Task: estimate the SevenNet-l3i5 (machine-learned potential) result for Rb2AgCrF6 (Fm-3m).
Answer: bulk modulus 42 GPa

Task: estimate the GGA-PBEsol result for ZrN (Fm-3m) (at 9 GPa).
Answer: bulk modulus 309 GPa
In the lab, ZrN (Fm-3m) at ambient pressure shows a bulk modulus of 248 GPa.

Task: estimate the PET-OMat-S (machine-learned potential) result for Hf2SiC3 (Cm).
Answer: bulk modulus 186 GPa

Task: estimate the PET-OMAD-S (machine-learned potential) result for TaNbCN (P31m).
Answer: bulk modulus 286 GPa

Q: What does r²SCAN give for ordered Si0.5Ge0.5 (Imm2)?
A: The bulk modulus is 85 GPa.

Q: What does GGA-PBEsol give for antiperovskite Ca3SnO (Pm-3m)?
A: The bulk modulus is 60 GPa.

Task: estimate the SevenNet-l3i5 (machine-learned potential) result for MnB2 (P6/mmm) (remark: not the ground state).
Answer: bulk modulus 216 GPa
In experiments on it, the bulk modulus is 169.9 GPa (powder, X-ray diffraction in a diamond anvil cell).

Task: estimate the GGA-PBEsol result for hcp Ag (P6_3/mmc) (started as hcp).
Answer: bulk modulus 119 GPa
As measured, Ag (phase not stated) has a bulk modulus of 103.6 GPa (293 K, cubic, from single-crystal elastic constants).

Q: What does MACE-MPA-0+D3(BJ) (machine-learned potential) give for Mg2Cd4Se3Te3 (P3m1)?
A: The bulk modulus is 41 GPa.

Task: estimate the SevenNet-0 (machine-learned potential) result for TaSiC2 (P3m1).
Answer: bulk modulus 202 GPa

Q: What does GGA-PBEsol give for CsBi2 (Fd-3m)?
A: The bulk modulus is 31 GPa.

Task: estimate the PET-MAD-S 1.6 (machine-learned potential) result for Si3Sb4 (I-43d).
Answer: bulk modulus 37 GPa

Q: What does GGA-PBEsol give for Ni3Ga (Pm-3m)?
A: The bulk modulus is 206 GPa.

Task: estimate the PET-OMat-S (machine-learned potential) result for Ge4SSeTe2 (C2/m).
Answer: bulk modulus 50 GPa

Task: estimate the SevenNet-l3i5 (machine-learned potential) result for Cd2Zn2SSe3 (Pm).
Answer: bulk modulus 51 GPa

Task: estimate the MACE-MPA-0 (machine-learned potential) result for SrCuOS (Cmcm).
Answer: bulk modulus 54 GPa

Task: estimate the GFN1-xTB (tight binding) result for WMoSSe3 (Cm).
Answer: bulk modulus 52 GPa

Task: estimate the PET-OMat-S (machine-learned potential) result for ordered AlAs0.5Sb0.5 (R3m).
Answer: bulk modulus 57 GPa

Q: What does GGA-PBE give for ordered W0.5Mo0.5N (Pmm2)?
A: The bulk modulus is 355 GPa.

Q: What does PET-MAD-S 1.6 (machine-learned potential) give for cubic SrTiO3 (Pm-3m)?
A: The bulk modulus is 176 GPa.
Experiment gives it a bulk modulus of 178.7 GPa (perovskite, isothermal).

Task: estimate the PET-OMat-S+D3(BJ) (machine-learned potential) result for HfSn3S3Se5 (Pm).
Answer: bulk modulus 34 GPa

Task: estimate the PBE+D3 result for Al3P2As (P3m1).
Answer: bulk modulus 79 GPa

Q: What does GGA-PBEsol give for LiNbO3 (P4mm)?
A: The bulk modulus is 121 GPa.
In experiments on LiNbO3 (R3c), the bulk modulus is 112 GPa.

Task: estimate the r²SCAN result for rock-salt PbSe (Fm-3m).
Answer: bulk modulus 52 GPa
When it is measured, the bulk modulus is 50 GPa.

Task: estimate the GFN1-xTB (tight binding) result for wurtzite BeTe (P6_3mc).
Answer: bulk modulus 88 GPa
Measurements on BeTe (zinc blende (B3), F-43m) find a bulk modulus of 66.8 GPa (powder, 300 K).

Q: What does GGA-PBEsol give for TiNb (Cmmm)?
A: The bulk modulus is 148 GPa.

Task: estimate the r2SCAN+D3(BJ) result for fcc Al.
Answer: bulk modulus 97 GPa
When it is measured, the bulk modulus is 70 GPa (typical value).

Q: What does DFT-LDA give for orthorhombic GeSe?
A: The bulk modulus is 45 GPa.
Measurements on GeSe (Pnma) find a bulk modulus of 37.9 GPa.

Task: estimate the GGA-PBEsol result for W2GeSi3 (Cmmm).
Answer: bulk modulus 222 GPa

Task: estimate the DFT-LDA result for Cu (Fm-3m).
Answer: bulk modulus 200 GPa
Experimentally, it has a bulk modulus of 137 GPa.

Q: What does DFT-LDA give for SrCdO2 (R-3m) (on the lattice of SrCaO2)?
A: The bulk modulus is 110 GPa.

Q: What does GGA-PBE give for zinc-blende GaAs (F-43m)?
A: The bulk modulus is 61 GPa.
Experimentally, it has a bulk modulus of 74.8 GPa (zincblende).